Calculated properties

With GGA-PBEsol, we obtain for hexagonal LaLiO2 (P6_3/mmc) a wavenumber of the lowest-lying optical phonon at the Brillouin zone centre (negative if imaginary) of 20.65 cm-1, an orientationally averaged electronic relative permittivity εr,∞ of 3.605, an isotropically averaged refractive index n(λ → ∞) of 1.899 and a linear birefringence (e-ray index minus o-ray index) of -0.277.
Calculations on trigonal SrNiSO6 (P312) with HSE yield a bulk modulus B0 of 136 GPa.
Calculations on Sc2Pd2LiAu (Amm2) with PET-MAD-S 1.6 (machine-learned potential) yield an atomic volume of 17.2 Å³ per atom.
With r²SCAN, we obtain for monoclinic B3PAsSb (Cm) (uniaxial [100] strain of +1.6%, laterally clamped) a strain energy Es of 3.640 meV per atom and a uniaxial tensile stress (negative in compression) of 5.130 GPa.
Calculations on monoclinic Sc5GaN6 (P2/m) with HSE yield a CBM effective mass of 0.29 m_0.
With r²SCAN, we obtain for triclinic CuHg2GaTe3S (P1) a formation energy per atom of -0.30 eV atom⁻¹.
With GGA-PBEsol, we obtain for tetragonal Rh4Au (I4/m) a density of states within about 0.4 eV of the Fermi energy of 1.468 states/eV per atom and an ω_max(Γ) of the simulation cell of 230.5 cm-1.
With HSE06+D3(BJ), we obtain for tetragonal NbF4 (I4/mmm) an atomic volume of 13.4 Å³ per atom.
Calculations on trigonal ordered In0.5Ga0.5P0.25As0.75 (P3m1) (uniaxial strain ∥ [0001]: +3.6%) with CAM-B3LYP yield a calculated direct band gap of 2.436 eV, a strain energy Es of 14.23 meV per atom and a uniaxial tensile stress (negative in compression) of 5.170 GPa.
Calculations on tetragonal SrBe2P2 (I4/mmm) with SOGGA11 (remark: without LO-TO splitting) yield a maximum zone-center phonon frequency (no LO-TO splitting) of 560 cm-1.
In the lab, AgBF4 (Pnma) shows a volume of 12.09 Å³/atom (diffraction). With PET-MAD-S 1.6 (machine-learned potential), we obtain for orthorhombic AgBF4 (Cmcm) an atomic volume of 13.4 Å³ per atom.
Calculations on In2GaAl2P5 (I-4m2) with BLYP yield a hole conductivity effective mass (directional harmonic mean) of 0.209 m_0.
Calculations on Na2Se5 (C2/m) with HSE yield a CBM effective mass of 0.28 m_0.
Experiment gives HfSiO4 (I41/amd) at ambient pressure a thermal conductivity of 13.3 W/(m K) (polycrystal, 97.6% dense, 303 K, laser flash and hot disk) and a thermal conductivity of 11 W/(m K) (polycrystal, 295 K). With r²SCAN, we obtain for hafnon (HfSiO4) (P = 5 GPa) a wavenumber of the lowest-lying optical phonon at the Brillouin zone centre (negative if imaginary) of 129.8 cm-1, a κl,avg (300 K) of 23.10 W m-1 K-1, a κL (⊥ c, 300 K) of 22.89 W m-1 K-1, a c-axis κ_lat at 300 K of 23.51 W m-1 K-1 and a mean κ_lat of the monoisotopic crystal at T = 300 K of 23.26 W m-1 K-1.
With r2SCAN+D3(BJ), we obtain for trigonal SnPt3S6Se2 (P3m1) a formation energy per atom of -0.51 eV atom⁻¹.
Calculations on monoclinic Ba2PbSnSe3S (Pm) (uniaxial strain ∥ [001]: +2%) with HSE yield a calculated VBM–CBM gap of 1.80 eV.